{"formula": "S", "sg": "P3121", "measured": "S (orthorhombic (rhombic), Fddd): highest zone-centre phonon 473 cm⁻¹ (polycrystal, 300 K, Raman-active Ag internal mode, Raman scattering)", "xc": "r2SCAN", "remark": "without LO-TO splitting", "highest phonon wavenumber at q = 0 (without LO–TO splitting) [cm^-1]": 489}
{"formula": "AlGaO3", "sg": "R-3", "case": "+1.6% biaxial strain in the (0001) plane, other dimensions held", "xc": "PBE", "remark": "without LO-TO splitting", "highest phonon wavenumber at q = 0 (without LO–TO splitting) [cm^-1]": 654}
{"formula": "SrCaHfAlO6", "sg": "F-43m", "xc": "PET-OMat-S (machine-learned potential)", "remark": "without LO-TO splitting", "highest phonon wavenumber at q = 0 (without LO–TO splitting) [cm^-1]": 800}
{"formula": "fluorite-type nickel disilicide", "xc": "LDA", "remark": "without LO-TO splitting", "highest phonon wavenumber at q = 0 (without LO–TO splitting) [cm^-1]": 335}
{"formula": "V2BiLiO7", "sg": "C2", "xc": "MACE-MPA-0 (machine-learned potential)", "remark": "without LO-TO splitting", "highest phonon wavenumber at q = 0 (without LO–TO splitting) [cm^-1]": 877}
{"formula": "tin(IV) oxide (SnO2)", "sg": "Fd-3m", "measured": "SnO2 (rutile, P42/mnm): highest zone-centre phonon 782 cm⁻¹ (single crystal, B2g)", "xc": "PBEsol", "remark": "without LO-TO splitting", "highest phonon wavenumber at q = 0 (without LO–TO splitting) [cm^-1]": 946}
{"formula": "Al2AsSb", "sg": "R3m", "xc": "revPBE+D3(BJ)", "remark": "without LO-TO splitting", "highest phonon wavenumber at q = 0 (without LO–TO splitting) [cm^-1]": 375}
{"formula": "MgZn3O4", "sg": "P-4m2", "case": "+4.5% uniaxial strain along [110]", "xc": "MACE-MPA-0 (machine-learned potential)", "remark": "without LO-TO splitting", "highest phonon wavenumber at q = 0 (without LO–TO splitting) [cm^-1]": 552}
{"formula": "In5N2Sb3", "sg": "I-4m2", "xc": "SevenNet-0 (machine-learned potential)", "remark": "doubtful: it relaxed to a cell whose proportions differ from the given one's by over 8%; without LO-TO splitting", "highest phonon wavenumber at q = 0 (without LO–TO splitting) [cm^-1]": 360}
{"formula": "YGaAl2N4", "sg": "P3m1", "xc": "LDA", "remark": "without LO-TO splitting", "highest phonon wavenumber at q = 0 (without LO–TO splitting) [cm^-1]": 803}
{"formula": "Th2SbN2", "sg": "I4/mmm", "xc": "PBEsol", "remark": "without LO-TO splitting", "highest phonon wavenumber at q = 0 (without LO–TO splitting) [cm^-1]": 554}
{"formula": "lithium indium disulfide (LiInS2)", "sg": "P3m1", "measured": "LiInS2 (Pna21): highest zone-centre phonon 400 cm⁻¹ (at room temperature, by infrared reflectivity, on a single crystal)", "xc": "MACE-MPA-0 (machine-learned potential)", "remark": "without LO-TO splitting", "highest phonon wavenumber at q = 0 (without LO–TO splitting) [cm^-1]": 384}